At the PBEsol level, InY<sub>3</sub>Al<sub>2</sub>N<sub>6</sub> [P3m1] shows a V/N of 15 A^3/atom. According to PET-OMAD-S (machine-learned potential), ordered AgI<sub>0.5</sub>Br<sub>0.5</sub> [Imm2] has a V/N of 25 A^3/atom. According to PBEsol, copper(I) sulfide (Cu<sub>2</sub>S) [Pn-3m] has a V/N of 19 A^3/atom. In experiments on Cu2S (P43212), the volume is 15.02 Å³/atom (diffraction). At the r2SCAN level, ordered Cd<sub>0.8</sub>Hg<sub>0.2</sub>Se [P3m1] (biaxial ε<sub>∥</sub> = -1.2%, (0001) plane) shows a V/N of 29 A^3/atom. At the PBE level, TiMoC [P3m1] (biaxial ε<sub>∥</sub> = +2.4%, (10-10) plane) (remark: doubtful: the cells may differ in a second way, such as a distortion that only some of them made, so their differences needn't come from the stated change) shows a V/N of 13 A^3/atom. At the GFN1-xTB (tight binding) level, Sn<sub>3</sub>GeSi<sub>2</sub> [P3m1] (biaxial ε<sub>∥</sub> = +1%, (10-10) plane) shows a V/N of 28 A^3/atom. According to PET-MAD-S 1.6+D3(BJ) (machine-learned potential), WSSe [P-6m2] has a V/N of 19 A^3/atom. According to PBE, LiIrAl<sub>2</sub> [Fm-3m] has a V/N of 14 A^3/atom. When it is measured, the volume is 13.54 Å³/atom (diffraction). At the LDA level, TiGaSb [Fdd2] (+0.8% biaxial strain in the (010) plane) shows a V/N of 18 A^3/atom. According to PET-OMat-S (machine-learned potential), ordered CrTa<sub>0.5</sub>Nb<sub>0.5</sub>O<sub>4</sub> [Imm2] has a V/N of 11 A^3/atom. At the PET-OMat-S+D3(BJ) (machine-learned potential) level, CaCu<sub>2</sub>O<sub>2</sub> [I4<sub>1</sub>/amd] (biaxial ε<sub>∥</sub> = -2%, (001) plane) shows a V/N of 12 A^3/atom. According to MACE-MPA-0 (machine-learned potential), Sr3HfRuO7 [I4mm] (+1.6% equibiaxial strain in (001)) has a V/N of 15 A^3/atom.